Calculated properties

| Compound | Space group | Case | Method | Remark | Result | observed |
|---|---|---|---|---|---|---|
| CrMoCN | P-3m1 | - | r²SCAN-L | - | density of states within about 0.4 eV of the Fermi level 0.409 states/eV per atom | - |
| Rh4Ni | I4/mmm | - | DFT (r2SCAN) | - | density of states within about 0.4 eV of the Fermi level 1.439 states/eV per atom | - |
| CoNiAu2Cu2In2 | P-4m2 | 1/1 superlattice | mBEEF | not the ground state | density of states within about 0.4 eV of the Fermi level 0.376 states/eV per atom; spin polarisation near the Fermi level -5.03 %; largest spin moment on one atom 1.858 μB | - |
| fcc cobalt | - | - | DFT-PBEsol | - | density of states within about 0.4 eV of the Fermi level 1.136 states/eV per atom; spin polarisation near the Fermi level -62.59 %; largest spin moment on one atom 1.630 μB; magnetocrystalline anisotropy (positive for an easy axis) 0.000 meV/atom; magnetocrystalline anisotropy per volume (positive for an easy axis) 0.000 MJ/m³; orbital moment of the most magnetic element 0.068 μB | magnetic anisotropy constant -0.07 MJ/m³ (fcc, 298 K); Co (cubic close-packed (fcc), nanocrystalline, Fm-3m): ordered moment 1.8 μB (film, 21.6 nm, for Co, 300 K, SQUID magnetometry) |
| TaFe4Zn | F-43m | - | DFT-PBEsol | - | density of states within about 0.4 eV of the Fermi level 0.808 states/eV per atom; spin polarisation near the Fermi level -9.13 %; largest spin moment on one atom 1.531 μB; magnetocrystalline anisotropy (positive for an easy axis) 0.000 meV/atom; magnetocrystalline anisotropy per volume (positive for an easy axis) 0.000 MJ/m³; orbital moment of the most magnetic element 0.052 μB | - |
| FePtNi | P-6m2 | - | v2-sregTM | - | density of states within about 0.4 eV of the Fermi level 0.784 states/eV per atom; spin polarisation near the Fermi level -52.05 %; largest spin moment on one atom 2.890 μB | - |
| SnSb | Pmma | 3 + 3 superlattice | rSCAN | doubtful | density of states within about 0.4 eV of the Fermi level 0.443 states/eV per atom | - |
| Hf4C | Pm-3m | - | vdW-DF-cx | - | density of states within about 0.4 eV of the Fermi level 1.140 states/eV per atom | - |